Simulation summary

ordered Ga0.75Al0.25Sb (Amm2, orthorhombic) was studied in DFT (PBEsol), where its mean atomic volume equals 28.8 A^3/atom.

Within DFT-LDA, cadmium selenide (CdSe2) (Fm-3m, cubic) is found to have a density of electronic states g(E) within roughly 0.2 eV on either side of the Fermi level of 0.740 states/eV per atom and a ⟨vF⟩ of 7.118 10⁵ m/s.

C7H8O2Te (P-1, triclinic) (pressure: 2 GPa) was studied in HISS+SOC, where its electron band mass equals 1.61 m0.

manganese oxide (Mn2O3) (R-3, rhombohedral) was studied in HSEsol, where its net spin moment equals 0.00 μB/atom.

Within AM05, yttrium aluminum oxide (Y3AlO6) (R3, rhombohedral) (pressure: 6 GPa) is found to have a calculated direct band gap of 4.745 eV.

Within DFT (PBEsol), intermetallic CaGaSn (P63/mmc, hexagonal) (pressure: 3 GPa) is found to have a mean atomic volume of 23.4 A^3/atom.

C10H10Cl2CdN6O2 (P-1) (-1.2% biaxial strain in the (001) plane) was studied in r2SCAN+D3(BJ), where its mean atomic volume equals 10.4 A^3/atom.

Within PBEsol+DMFT, iron cobalt silicide (Fe3Co4Si) (P4/mmm, tetragonal) is found to have a largest long-lived d-shell local moment in the paramagnetic state of 2.456 μ_B and a largest instantaneous d-electron local moment of 2.703 μ_B.

CeRuAsO (P4/nmm, tetragonal) was studied in DFT (PBEsol), where its mean atomic volume equals 16.3 A^3/atom.

praseodymium ruthenium aluminum carbide (Pr2Ru2Al2C) (C2/m, monoclinic) was studied in DFT (PBEsol), where its enthalpy of formation equals -0.40 eV/atom.

Within DFT (PBEsol), double perovskite Sr2AlTaO6 (Fm-3m, cubic) (+0.5% biaxial strain parallel to (110)) is found to have an electron band mass of 0.79 m0.

C14 TaCo2 (P63/mmc) was studied in r2SCAN meta-GGA, where its mean atomic volume equals 12.3 A^3/atom. Experiment gives TaCo2 (Fd-3m) a volume of 12.59 Å³/atom (diffraction).

Within PBEsol+DMFT, MnS6F2 (C2/m, monoclinic) (-3.6% equibiaxial strain in (010), other strain components zero) is found to have a largest long-lived d-shell local moment in the paramagnetic state of 4.868 μ_B and a largest instantaneous d-electron local moment of 4.881 μ_B.

cobalt platinum nickel silicide (CoPtNi2Si4) (Amm2, orthorhombic) (ordered Amm2 structure with 50% unlike-atom pairs) was studied in SG4, where its density of electronic states g(E) within roughly 0.4 eV on either side of the Fermi level equals 0.368 states/eV per atom and its E_rel (reference: I4mm ordering, 100% unlike pairs) equals -18.73 meV per atom.

Within HSE06 hybrid DFT, Ta8Ru3Zn (P4/mmm) is found to have a frequency of the lowest Γ-point optical mode (negative values denote imaginary frequencies) of 48.28 cm^-1.

Within PET-OMat-S (machine-learned potential), FeCoNi6 (P4/mmm) is found to have an enthalpy of formation of -0.03 eV/atom.

barium uranium gold sulfide (Ba2UAu2S5) (C2/m, monoclinic) was studied in r2SCAN meta-GGA (remark: doubtful: the cell isn't fully relaxed), where its electron band mass equals 2.74 m0.

Within EAM (force field), intermetallic Ag3Cu (Pmmn, orthorhombic) is found to have a frequency of the lowest Γ-point optical mode (negative values denote imaginary frequencies) of 73.60 cm^-1.

C8H9NSe (P-1, triclinic) (pressure: 0.5 GPa) was studied in r2SCAN meta-GGA, where its calculated direct band gap equals 2.251 eV.

Within optB88-vdW, LaFeCuAl5 (Imm2) (+2.25% shear strain between [001] and [010]) is found to have a density of electronic states g(E) within roughly 0.2 eV on either side of the Fermi level of 0.522 states/eV per atom, a strain energy per atom of 1.353 meV per atom and a shear stress τ of 1.086 GPa.

C6H3I2NSe3 (P-1) (+3% uniaxial strain along [010]) was studied in r2SCAN+D3(BJ), where its mean atomic volume equals 18.4 A^3/atom.

Ag5Ga2 (P-1) was studied in DFT (PBEsol), where its mean atomic volume equals 16.4 A^3/atom.

tin iodide (SnI3) (R-3, rhombohedral) was studied in HSE06+D3, where its calculated direct band gap equals 2.712 eV.

MgIn2GeN4 (I-42m, tetragonal) was studied in PET-OMat-S (machine-learned potential), where its enthalpy of formation equals -0.27 eV/atom.

bismuth gallium aluminum nitride (BiGa2AlN4) (I-4, tetragonal) was studied in SevenNet-l3i5 (machine-learned potential) (remark: doubtful: the cell is unstable against strain in DFT), where its elastic stiffness coefficient c44 equals 46.84 GPa, its ν (Hill average) equals 0.363, its isotropic aggregate VP equals 5.590 km s⁻¹, its polycrystalline shear wave velocity equals 2.592 km s⁻¹ and its Debye characteristic temperature from elastic data equals 366.7 K.

strontium phosphide (SrP) (P63/mmc, hexagonal) (initially wurtzite) was studied in MS-PBEl, where its density of electronic states g(E) within roughly 0.2 eV on either side of the Fermi level equals 1.665 states/eV per atom and its ⟨vF⟩ equals 1.835 10⁵ m/s.

C4H4N8O2 (P21/c, monoclinic) (under uniaxial strain of -1.2% in the [001] direction) was studied in HISS, where its electron band mass equals 4.57 m0.

radium iridium palladium selenide (RaIrPdSe6) (P-6m2, hexagonal) was studied in DFT (PBEsol), where its calculated bandgap equals 0.00 eV.

Within PET-MAD-S 1.6 (machine-learned potential), Ba3Mg4Zn2Sb6 (P31m) (-2.4% uniaxial strain along [11-20]) is found to have a strain energy per atom of 3.567 meV per atom and a uniaxial stress σ (positive in tension) of -1.515 GPa.

CO2 (P42/mnm) (at 2 GPa) was studied in HSE06+D3, where its calculated bandgap equals 8.42 eV.

Within HSE06 hybrid DFT, HfTiAg10 (I4/mmm) is found to have a density of electronic states g(E) within roughly 0.4 eV on either side of the Fermi level of 0.470 states/eV per atom.

Within PET-MAD-S 1.6 (machine-learned potential), lithium tungsten fluoride (Li2WF6) (P-31c, trigonal) is found to have an enthalpy of formation of -2.76 eV/atom.